First-principles data

Experimentally, unstrained HfO2 (monoclinic, P21/c) has a band gap of 5.7 eV. At the HSE06@PBE level, hafnium oxide [P42/nmc] (+4.5% shear strain between [001] and [100]) shows a computed band gap Eg of 6.55 eV.
At the PBE level, W2MoO9 [P4/mmm] (at 1.5 GPa) shows a volume strain εV of -0.658 %.
At the HSE06@PBE level, Ba2NBr [R-3m] shows a computed direct band gap of 2.020 eV.
According to LDA, antiperovskite PbLa3C has a ν_VRH of 0.242, a longitudinal wave velocity of the polycrystalline aggregate of 3.999 km/s, a polycrystalline transverse sound velocity of 2.332 km/s and an elastic Debye temperature θD of 256.9 K.
At the MACE-MPA-0 (machine-learned potential) level, CoNi2Cu2 [I4/mmm] shows a volume per atom of 11.4 Å³ per atom.
At the rev-vdW-DF2 level, tin telluride [Cmcm] (-1% uniaxial strain along [100]) shows an elastic strain energy of 0.436 meV atom⁻¹ and a σ_uniaxial (tensile > 0) of -0.448 GPa.
According to PET-OMAD-S (machine-learned potential), GeSi2O6 [C2] (-2% uniaxial strain along [001]) (remark: without LO-TO splitting) has a maximum zone-center phonon frequency (no LO-TO splitting) of 1084 cm-1.
According to PBEsol, Al2GaYN4 [P-42m] (-0.5% uniaxial strain along [001]) has a computed band gap Eg of 1.84 eV.
According to PET-OMAD-S (machine-learned potential), FeB-type titanium monosilicide (+3.6% shear strain between [010] and [100]) has an elastic strain energy of 8.157 meV atom⁻¹ and a shear stress of 5.020 GPa.
At the PBE level, InBi2N3 [P-3m1] shows a mass density of 10.10 g cm⁻³, an average nearest-neighbour interatomic distance of 2.489 angstrom, a lattice parameter along the a axis of 3.539 angstrom, a lattice parameter c of 17.43 angstrom and a mean Bi-site bond distance (CN = 6) of 2.554 angstrom.
According to PBEsol, Zr3AlN [Cmcm] (-0.5% biaxial strain in the (001) plane) has a near-Fermi-level density of states (DOS, window half-width ≈ 0.2 eV) of 0.603 states/eV per atom.
At the SevenNet-0 (machine-learned potential) level, SnSi9 [I-4] shows an elastic stiffness constant C44 of 44.73 GPa, a ν_VRH of 0.289, a Vickers hardness (empirical model) of 5.846 GPa, a longitudinal wave velocity of the polycrystalline aggregate of 6.744 km/s, a polycrystalline transverse sound velocity of 3.671 km/s and an elastic Debye temperature θD of 438.6 K.
According to PBEsol, Cd2SeTe [R-3m] (remark: doubtful) has a volume per atom of 24.5 Å³ per atom.
According to optB86b-vdW, Sn2Ni2Cu3Ag [Amm2] (-1.5% biaxial strain in the (010) plane) has a near-Fermi-level density of states (DOS, window half-width ≈ 0.2 eV) of 0.454 states/eV per atom.
According to PET-MAD-S 1.6 (machine-learned potential), Ca3CTe [Pm-3m] (-1.5% uniaxial strain along [001]) has an elastic strain energy of 1.886 meV atom⁻¹ and a σ_uniaxial (tensile > 0) of -1.647 GPa.
According to r2SCAN, PtTi3Si4 [Amm2] has a near-Fermi-level density of states (DOS, window half-width ≈ 0.2 eV) of 0.562 states/eV per atom.
According to PBEsol, CdHgZnSe3 [Imm2] has a lattice parameter along the a axis of 4.188 angstrom, a lattice constant b of 4.194 angstrom, a lattice parameter c of 17.99 angstrom, a mass density of 6.468 g cm⁻³, an average nearest-neighbour interatomic distance of 2.547 angstrom and a minimum first-shell distance around Cd of 2.616 angstrom.
At the PBE level, RuCo2Si6 [P-3m1] (+3% uniaxial strain along [0001], other dimensions held) shows a near-Fermi-level density of states (DOS, window half-width ≈ 0.2 eV) of 0.350 states/eV per atom.
At the PBEsol level, β-ZnNi [Pm-3m] (remark: doubtful: the average over energy may be far from the value at the Fermi level itself, and can even change the other way) shows a near-Fermi-level density of states (DOS, window half-width ≈ 0.4 eV) of 0.503 states/eV per atom.
According to PBEsol, Zn6SeS2Te3 [P31m] (-0.8% biaxial strain in the (0001) plane) has an elastic strain energy of 1.140 meV atom⁻¹ and an average of the two in-plane principal stresses (tension taken as positive) of -0.970 GPa.
According to WC, L11 PtCu [R-3m] has an average band velocity magnitude at EF of 7.691 10⁵ m/s.
According to PBEsol0, PbCdSeTe [R3m] (+1.6% uniaxial strain along [0001]) has a computed direct band gap of 1.807 eV.
According to PBEsol, titanium dioxide(B) [C2/m] (-0.75% biaxial strain in the (100) plane) has a distance from Ti to its farthest first-shell neighbor of 2.131 angstrom and a lattice strain perpendicular to the (100) planes of 0.787 %.
According to PBEsol, CoTa [Pm-3m] has a lattice parameter along the a axis of 3.032 angstrom, a mass density of 14.29 g cm⁻³ and an average nearest-neighbour interatomic distance of 2.626 angstrom.
Experimentally, LiFePO4 (Pnma) has a volume of 10.39 Å³/atom (293 K, diffraction). According to PBEsol+U, lithium iron phosphate [I-4] (spins ferromagnetic) (remark: doubtful: the cell isn't fully relaxed) has a volume per atom of 12.1 Å³ per atom.
According to PBEsol, GaInY2O6 [P-6m2] (+2% uniaxial strain along [11-20], other dimensions held) has a computed direct band gap of 2.552 eV.
According to PBEsol, ZnPbSSe [R3m] has a lattice parameter along the a axis of 3.883 angstrom, a lattice parameter c of 20.07 angstrom, a mass density of 7.291 g cm⁻³ and an average nearest-neighbour interatomic distance of 2.659 angstrom.
According to HSE06@PBE, Al3BN4 [P-43m] (+2.4% biaxial strain in the (001) plane) has a computed band gap Eg of 4.36 eV.
At the PBE level, AuPdCs2F6 [Fm-3m] shows a near-Fermi-level density of states (DOS, window half-width ≈ 0.2 eV) of 0.311 states/eV per atom.
At the MACE-MPA-0 (machine-learned potential) level, Al8Fe4Th [I4/mmm] (+1.5% uniaxial strain along [110], other dimensions held) shows an elastic strain energy of 2.026 meV atom⁻¹ and a σ_uniaxial (tensile > 0) of 2.845 GPa.
According to HSE06, CdNa6I8 [Fm-3m] has a computed band gap Eg of 3.65 eV.
According to SCAN, BiInCs2F6 [Fm-3m] has a harmonic mean of the directional hole effective masses of 0.278 mₑ.